Computed values

We ran mBJ on Tl2SnCl6 in Fm-3m and found that its effective mass of electrons is 0.65 m_e.
When V₂TaGe₆ in C222, #21 is calculated with r2SCAN meta-GGA, the D_calc is 8.833 g cm⁻³, the average distance from each atom to its closest neighbor is 2.591 Å, the cell parameter a is 4.871 Å, the b is 8.377 Å, the c-axis length is 6.622 Å and the mean distance between the vanadium site and the 10 closest atoms is 2.720 Å.
When Mg2SnS4 in I-42m is calculated with SG4, the atomic volume is 24.8 Å³/atom.
We ran r2SCAN meta-GGA on HfZrTaTe₆ in P3m1, #156 and found that its density of electronic states g(E) within roughly 0.2 eV on either side of the Fermi level is 0.399 states/eV per atom.
When Tl3VO4 in Imm2 is calculated with DFT (PBEsol), the cell parameter a is 5.852 Å, the b is 8.158 Å, the c-axis length is 6.390 Å, the D_calc is 7.926 g cm⁻³ and the average distance from each atom to its closest neighbor is 2.007 Å.
When Cs₂BaCd₂S₄ in C2/m, #12 is calculated with v2-sregTM, the effective mass of electrons is 0.31 m_e.
When wolframite-type ZnWO₄ (+1% equibiaxial strain in (010)) is calculated with HSE06 hybrid DFT, the atomic volume is 11.2 Å³/atom. As measured, unstrained ZnWO4 (P2/c) has a volume of 11.07 Å³/atom (293 K, diffraction).
We ran DFT (PBEsol) on FeF₂ in I4/mmm, #139 and found that its atomic volume is 10.6 Å³/atom. In experiments on FeF2 (P42/mnm), the volume is 12.16 Å³/atom (diffraction).
When BaSrZr₂As₄O₁₆ in C2/m, #12 (+3.6% shear, axes [010] and [001]) is calculated with r2SCAN meta-GGA (remark: doubtful), the orientationally averaged effective hole mass (harmonic average) is 4.163 m_e.
When In₄GeO₃ in I4/mmm, #139 is calculated with HSE06 hybrid DFT (remark: doubtful: it includes the strain energy of another functional's geometry), the ΔEf is -0.53 eV per atom.
When Ba₄TaNbO₉ in P3c1, #158 is calculated with WC (remark: doubtful: it includes the strain energy of another functional's geometry), the ΔEf is -3.11 eV per atom.
We ran DFT (PBEsol) on HfCdGa₂ in P4/mmm, #123 and found that its ΘD (elastic) is 290.4 K.
When FeCuC5N6O in I4mm (+1.6% biaxial strain in the (110) plane, other dimensions held) is calculated with MACE-MPA-0 (machine-learned potential), the E_strain is 2.109 meV atom⁻¹ and the mean in-plane stress σ∥ (positive = tensile) is 0.992 GPa.
When CoCu₂In₄ in R3̄m, #166 is calculated with r2SCAN meta-GGA (remark: doubtful), the ΔEf is 0.21 eV per atom.
When Hf5Ti3Cr6 in Pm is calculated with HSE12s, the calculated band gap is 0.00 eV.
When Pt₂NiAgCu₈ in P2/m, #10 is calculated with EAM (force field), the atomic volume is 12.3 Å³/atom.